First-principles data

Within r2SCAN+rVV10 shifted to the HSE06 gap, C₁₅H₁₄O₂ (P-1) is found to have a long-wavelength refractive index of 1.77, an ε_∞ of 3.12, a refractive index at a wavelength of 589 nm of 1.81, a birefringence Δn at long wavelengths of 0.339, a birefringence Δn at 589 nm of 0.385 and an Abbe coefficient of 22. Within r2SCAN+rVV10 shifted to the HSE06 gap, Eu2TeI2 (R-3m) is found to have a long-wavelength refractive index of 2.20, an ε_∞ of 4.86, a refractive index at a wavelength of 589 nm of 2.65, a birefringence Δn at long wavelengths of 0.124, a birefringence Δn at 589 nm of 0.458 and an absorption threshold for vertical transitions at α = 1 μm⁻¹ of 2.24 eV. Within r2SCAN+U shifted to the HSE06 gap, MnCaBaF₇ (P2₁/c) is found to have a long-wavelength refractive index of 1.53, an ε_∞ of 2.33, a refractive index at a wavelength of 589 nm of 1.54, a birefringence Δn at long wavelengths of 0.072, a birefringence Δn at 589 nm of 0.077 and an Abbe coefficient of 67. CaSb2F8 (C2/m) was studied in r2SCAN+rVV10 shifted to the HSE06 gap, where its long-wavelength refractive index equals 1.63, its ε_∞ equals 2.65, its refractive index at a wavelength of 589 nm equals 1.65, its birefringence Δn at long wavelengths equals 0.070, its birefringence Δn at 589 nm equals 0.077 and its Abbe coefficient equals 40. CrLiNa₂F₆ (P2₁/c) was studied in r2SCAN+U shifted to the HSE06 gap, where its long-wavelength refractive index equals 1.45, its ε_∞ equals 2.09, its refractive index at a wavelength of 589 nm equals 1.46, its birefringence Δn at long wavelengths equals 0.003, its birefringence Δn at 589 nm equals 0.003 and its Abbe coefficient equals 77. Within r2SCAN shifted to the HSE06 gap, NaSrRuO4 (I4mm) is found to have a long-wavelength refractive index of 2.46, an ε_∞ of 6.04, a refractive index at a wavelength of 589 nm of 2.81, a birefringence Δn at long wavelengths of 0.128, a birefringence Δn at 589 nm of 0.346 and an absorption threshold for vertical transitions at α = 1 μm⁻¹ of 2.52 eV. Within r2SCAN shifted to the HSE06 gap + spin-orbit coupling, IrNb₃P₆O₂₄ (R3) is found to have a long-wavelength refractive index of 1.90, an ε_∞ of 3.61, a refractive index at a wavelength of 589 nm of 2.09, a birefringence Δn at long wavelengths of 0.002, a birefringence Δn at 589 nm of 0.063 and an absorption threshold for vertical transitions at α = 1 μm⁻¹ of 1.96 eV. Within r2SCAN+rVV10 shifted to the HSE06 gap, PuSm₃Cs₃S₈ (R-3m) is found to have a long-wavelength refractive index of 2.15, an ε_∞ of 4.61, a refractive index at a wavelength of 589 nm of 2.35, a birefringence Δn at long wavelengths of 0.165, a birefringence Δn at 589 nm of 0.340 and an absorption threshold for vertical transitions at α = 1 μm⁻¹ of 2.15 eV. Within r2SCAN shifted to the HSE06 gap, barium selenite (P2₁/c) is found to have a long-wavelength refractive index of 1.79, an ε_∞ of 3.20, a refractive index at a wavelength of 589 nm of 1.81, a birefringence Δn at long wavelengths of 0.129, a birefringence Δn at 589 nm of 0.137 and an Abbe coefficient of 42. C12H14N2O2S (P21) was studied in r2SCAN+rVV10 shifted to the HSE06 gap, where its long-wavelength refractive index equals 1.77, its ε_∞ equals 3.12, its refractive index at a wavelength of 589 nm equals 1.80, its birefringence Δn at long wavelengths equals 0.094, its birefringence Δn at 589 nm equals 0.104 and its Abbe coefficient equals 29. Cs3YF7 (Cm) was studied in r2SCAN shifted to the HSE06 gap, where its long-wavelength refractive index equals 1.50, its ε_∞ equals 2.24, its refractive index at a wavelength of 589 nm equals 1.52, its birefringence Δn at long wavelengths equals 0.094, its birefringence Δn at 589 nm equals 0.121 and its Abbe coefficient equals 19. Within r2SCAN shifted to the HSE06 gap, sodium permanganate (P2₁/c) is found to have a long-wavelength refractive index of 2.13, an ε_∞ of 4.54, a refractive index at a wavelength of 589 nm of 2.31, a birefringence Δn at long wavelengths of 0.029, a birefringence Δn at 589 nm of 0.043 and an Abbe coefficient of 7.4. K2TaCl6 (I4/mmm) was studied in r2SCAN+rVV10 shifted to the HSE06 gap, where its long-wavelength refractive index equals 1.83, its ε_∞ equals 3.35, its refractive index at a wavelength of 589 nm equals 1.87, its birefringence Δn at long wavelengths equals 0.033, its birefringence Δn at 589 nm equals 0.024 and its absorption threshold for vertical transitions at α = 1 μm⁻¹ equals 1.64 eV. Experimentally, K2TaCl6 (phase not stated) has a refractive index of 1.789. Within r2SCAN shifted to the HSE06 gap, SrLi₂KH₅ (P4/mmm) is found to have a long-wavelength refractive index of 1.75, an ε_∞ of 3.08, a refractive index at a wavelength of 589 nm of 1.81, a birefringence Δn at long wavelengths of 0.021, a birefringence Δn at 589 nm of 0.028 and an absorption threshold for vertical transitions at α = 1 μm⁻¹ of 3.82 eV. RbCu3Sc2S5 (Cmcm) was studied in r2SCAN shifted to the HSE06 gap, where its long-wavelength refractive index equals 2.72, its ε_∞ equals 7.41, its refractive index at a wavelength of 589 nm equals 3.08, its birefringence Δn at long wavelengths equals 0.113, its birefringence Δn at 589 nm equals 0.187 and its absorption threshold for vertical transitions at α = 1 μm⁻¹ equals 2.38 eV. YbHCl (P4/nmm) was studied in r2SCAN shifted to the HSE06 gap + spin-orbit coupling, where its long-wavelength refractive index equals 2.25, its ε_∞ equals 5.08, its refractive index at a wavelength of 589 nm equals 2.58, its birefringence Δn at long wavelengths equals 0.129, its birefringence Δn at 589 nm equals 0.340 and its absorption threshold for vertical transitions at α = 1 μm⁻¹ equals 2.27 eV. Within r2SCAN+U shifted to the HSE06 gap, VCaSrF₆ (P-31c) is found to have a long-wavelength refractive index of 1.45, an ε_∞ of 2.11, a refractive index at a wavelength of 589 nm of 1.46, a birefringence Δn at long wavelengths of 0.021, a birefringence Δn at 589 nm of 0.022 and an Abbe coefficient of 78. NaBaSbSe3 (P21/c) was studied in r2SCAN+rVV10 shifted to the HSE06 gap, where its long-wavelength refractive index equals 2.51, its ε_∞ equals 6.31, its refractive index at a wavelength of 589 nm equals 2.83, its birefringence Δn at long wavelengths equals 0.227, its birefringence Δn at 589 nm equals 0.400 and its absorption threshold for vertical transitions at α = 1 μm⁻¹ equals 2.29 eV. Within r2SCAN shifted to the HSE06 gap, Yb₂TeO₆ (P321) is found to have a long-wavelength refractive index of 1.80, an ε_∞ of 3.25, a refractive index at a wavelength of 589 nm of 1.82, a birefringence Δn at long wavelengths of 0.023, a birefringence Δn at 589 nm of 0.024 and an Abbe coefficient of 55. PaFr₂F₆ (P-3m1) was studied in r2SCAN shifted to the HSE06 gap, where its long-wavelength refractive index equals 1.56, its ε_∞ equals 2.42, its refractive index at a wavelength of 589 nm equals 1.57, its birefringence Δn at long wavelengths equals 0.019, its birefringence Δn at 589 nm equals 0.018 and its Abbe coefficient equals 60. Within r2SCAN shifted to the HSE06 gap, Rb₂Ge₄O₇ (P-3m1) is found to have a long-wavelength refractive index of 1.79, an ε_∞ of 3.19, a refractive index at a wavelength of 589 nm of 1.83, a birefringence Δn at long wavelengths of 0.045, a birefringence Δn at 589 nm of 0.055 and an Abbe coefficient of 26. β-tellurium dioxide was studied in r2SCAN+rVV10 shifted to the HSE06 gap, where its long-wavelength refractive index equals 2.13, its ε_∞ equals 4.55, its refractive index at a wavelength of 589 nm equals 2.20, its birefringence Δn at long wavelengths equals 0.275, its birefringence Δn at 589 nm equals 0.311 and its Abbe coefficient equals 23. When it is measured, the refractive index is 2.18 (tellurite, orthorhombic, at 671 nm) and the size of the birefringence is 0.35 (tellurite, single crystal, at 671 nm). When TeO2 (alpha, tetragonal paratellurite, P41212) is measured, the electronic permittivity is 5.38 (single crystal, along c, 300 K, FT-IR reflectance). AgCmSe₂ (P-42₁m) was studied in r2SCAN+rVV10 shifted to the HSE06 gap, where its long-wavelength refractive index equals 2.82, its ε_∞ equals 7.96, its refractive index at a wavelength of 589 nm equals 3.20, its birefringence Δn at long wavelengths equals 0.070, its birefringence Δn at 589 nm equals 0.022 and its absorption threshold for vertical transitions at α = 1 μm⁻¹ equals 2.24 eV. lithium aluminum selenide (Pna2₁) was studied in r2SCAN shifted to the HSE06 gap, where its long-wavelength refractive index equals 2.17, its ε_∞ equals 4.70, its refractive index at a wavelength of 589 nm equals 2.25, its birefringence Δn at long wavelengths equals 0.017, its birefringence Δn at 589 nm equals 0.022 and its Abbe coefficient equals 19.